Formula  Space group  Case  measured  Theory  Cell volume per atom [Å3/atom]
NiPt  Pm-3m  -  -  PBE  13
Zr2CIn MAX phase  P63/mmc, No. 194  -  -  revPBE  19
TiSn2SSe5  P3m1, No. 156  +3% uniaxial strain along [11-20]  -  PET-OMat-S+D3(BJ) (machine-learned potential)  24
SnSiGe2  Cm  -1% biaxial strain in the (001) plane  -  PBE  25
LaY  P-6m2  -  -  PBE  35
BaFe2Se3  Cmcm, No. 63  -  BaFe2Se3 (Pnma): volume 24.50 Å³/atom (5 K, diffraction)  PET-OMat-S (machine-learned potential)  24
NaVO2  C2/m  +1% biaxial strain in the (001) plane  -  PBEsol  10
ordered Al0.25In0.75Bi  P-43m, No. 215  -  -  PBEsol  37